Formula; Symmetry; Case; experiment; Functional; Remark; Result
La16MgNi7Ir8O48; No. 2; -; -; r2SCAN+U; the magnetic order is undecided; magnetization M 0.05 Bohr magnetons per atom
quadruple perovskite LaCu3Ru4O12; -; (100) surface; -; DFT (r2SCAN); -; "ΔE_O* (r2SCAN) 1.085 eV; E_ads of OOH (r2SCAN) 2.56 eV; r2SCAN adsorption energy of O relative to that of OOH -1.47 eV"
NaCaMgAlSi4O12; C2; -; -; r2SCAN+rVV10; -; "G-modulus 83 GPa; modulus of elasticity 207 GPa"
β-MgAgSb; -; -; MgAgSb (I-4c2): Young's modulus = 55 GPa (polycrystal, nanostructure, indentation); DFT (r2SCAN); -; "G-modulus 18 GPa; modulus of elasticity 49 GPa"
AgZnInTe3; No. 8; (51-2) surface; -; r2SCAN+rVV10; -; E_surf 0.40 J m⁻²
Ca4As2S; No. 122; -; -; the study of doping limits (r2SCAN, against HSE06's band edges); -; "n-type doping limit below the conduction band minimum 1.419 eV; VBM-referenced Fermi energy at the hole-doping limit 0.15 eV"
GdIrCu; Imma; -; -; DFT (r2SCAN); -; bulk modulus B 149 GPa
CsLaTe2; No. 166; (10-14) surface; -; band alignment in G0W0 (on r2SCAN's bands); -; "IP (G0W0, most stable surface) 5.36 eV; depth of the G0W0 quasiparticle conduction band edge below the vacuum level 2.69 eV"
Mg2Ge2As3P; No. 5; -; -; DFT (r2SCAN); -; ε_elec from r2SCAN 9.51
Er2Cu3Si; Pmm2; (102) surface; -; DFT (r2SCAN); -; non-dissociative CO2 adsorption energy with the r2SCAN functional -2.61 eV
SrYF5; C2/c; -; -; DFT (r2SCAN); -; atomic volume 13.6 A^3/atom
CaNb2O6; Pnma; (110) surface; -; DFT (r2SCAN); -; E_surf 1.06 J m⁻²
Sr2CaIrO6; No. 14; -; -; DFT (r2SCAN); -; "volumetric mass density 6.08 g/cm³; decomposition energy (negative if stable) -42 meV/atom; cohesive energy 5.34 eV atom⁻¹"
LaSeS; No. 14; -; -; r2SCAN+rVV10; -; "elongation of the Wulff shape 1.04; flatness of the equilibrium crystal shape 1.14; percentage of total facet area from the dominant form in the equilibrium morphology 32 %; weighted surface energy of the Wulff shape 0.752 J m⁻²; nanoparticle formation energy (size 5 nm) -1.983 eV atom⁻¹; sphericity of the equilibrium crystal shape 0.93"
Ge2TeSe; No. 160; (10-14) surface; -; r2SCAN+rVV10; -; E_surf 0.35 J m⁻²
orthorhombic Ba2SiO4; Pnma; -; formation enthalpy = -2287.8 kJ/mol, or -3.3874 eV/atom (298 K); DFT (r2SCAN); -; E_form -3.27 eV atom⁻¹